HSE06 hybrid DFT predicts that Sn2GeSeTe2 [#156] has a calculated energy gap of 0.55 eV.

EAM (force field) predicts that Cu [Fm-3m] has a volume of 11.8 Å³ per atom. When it is measured, the volume is 11.81 Å³/atom (diffraction).

DFT (PBEsol) gives Sr4PBr5 [#12] (remark: without LO-TO splitting) a maximum zone-center phonon frequency (no LO-TO splitting) of 238 cm^-1.

DFT-LDA gives C8H16N2O8S2 [#2] (external pressure of 3 GPa) a calculated energy gap of 2.75 eV.

MACE-MPA-0 (machine-learned potential) gives TlY2RbSe4 [#187] (under biaxial strain of +2% in the (11-20) plane) a volume of 31.7 Å³ per atom.

HSE06 hybrid DFT gives HfW4Se5Te5 [P3m1] a calculated energy gap of 0.00 eV.

r2SCAN meta-GGA predicts that BaPd2S4 [P21/m] (+1.6% biaxial strain in the (001) plane) has a volume of 22.7 Å³ per atom.

DFT-LDA gives Mo5NbW4 [#123] (remark: doubtful: it includes the strain energy of another functional's geometry) an enthalpy of formation of -0.03 eV per atom.

r2SCAN meta-GGA gives TaTi2C [#194] (external pressure of 10 GPa) a density of states N(E) averaged over approximately EF ± 0.2 eV of 0.806 states/eV per atom.

rev-vdW-DF2 predicts that Sb8S9 [R-3m] (-2.4% uniaxial strain along [1-100], other dimensions held) has a calculated energy gap of 0.00 eV.

DFT (PBEsol) predicts that rutile VO2 (spin-parallel state) has a volume of 9.6 Å³ per atom. In experiments on VO2 (P42/mnm), the volume is 9.77 Å³/atom (diffraction).

PET-OMAD-S+D3(BJ) (machine-learned potential) predicts that AlOBr [Pmmn] has a VRH shear modulus G of 41.63 GPa, an isotropic Young's modulus in the Voigt–Reuss–Hill (VRH) scheme of 101.6 GPa and a Poisson's ratio from the Hill-averaged bulk and shear moduli of 0.221.

OFR2 gives Cu2Zr8AsP [#83] (external pressure of 10 GPa) a calculated energy gap of 0.00 eV.

PET-OMat-S (machine-learned potential) predicts that alpha-SrSiO3 [C2/c] has a volume of 15.4 Å³ per atom. In experiments on SrSiO3 (C2/c), the volume is 14.87 Å³/atom (293 K, diffraction).

DFT (PBEsol) gives InAsSTe2 [#44] a volume of 26.1 Å³ per atom.

r²SCAN+D3(BJ) gives In4S4TeSe [Cm] (remark: doubtful) a hole eff. mass (directional harmonic avg.) of 0.351 m0.

SevenNet-l3i5 (machine-learned potential) predicts that NiKCl3 [#221] (remark: not the ground state) has a polycrystalline longitudinal sound velocity of 4.842 km s⁻¹, a transverse sound velocity vt of the polycrystalline aggregate of 2.799 km s⁻¹ and an elastic Debye temperature θD of 323.2 K.

DFT (PBEsol) gives Ni3PdCo [#44] ([001] axis strained by +2.4%, remaining dimensions unchanged) an average nearest-neighbor distance ⟨dNN⟩ of 2.461 Å, a smallest first-neighbour distance of cobalt of 2.425 Å and a longest Co–neighbour distance in the first coordination sphere of 2.857 Å.

rigid-ion Morse (force field) gives CoMgO2 [#47] a VRH shear modulus G of 97.56 GPa, an isotropic Young's modulus in the Voigt–Reuss–Hill (VRH) scheme of 244.1 GPa, a Poisson's ratio from the Hill-averaged bulk and shear moduli of 0.251, a polycrystalline longitudinal sound velocity of 7.650 km s⁻¹, a transverse sound velocity vt of the polycrystalline aggregate of 4.410 km s⁻¹ and an elastic Debye temperature θD of 687.5 K.

r²SCAN+D3(BJ) predicts that Pt2Sn3Se10 [#164] has a volume of 24.0 Å³ per atom.

SevenNet-l3i5+D3(BJ) (machine-learned potential) gives Cu2MgF12 [#115] an enthalpy of formation of -1.27 eV per atom.

DFT (PBEsol) gives TlSe-type GaInSe2 (ε_[110] = +0.8%, uniaxial) a strain energy of 0.184 meV atom⁻¹ and a σ (uniaxial, tension positive) of 0.299 GPa.

vdW-DF2 gives Pb3SnMgTe5 [R3m] (-3% uniaxial strain along [11-20], other dimensions held) a CBM effective mass of 0.20 m0.

DFT (PBEsol) predicts that PuIn2 [Cmmm] (+1.5% biaxial strain in the (100) plane) (remark: not the ground state) has a density of states N(E) averaged over approximately EF ± 0.4 eV of 2.529 states/eV per atom, a maximum spin magnetic moment on a single atom of 5.226 μB, a strain energy of 3.153 meV atom⁻¹ and an average in-plane stress (tensile positive) of 1.343 GPa.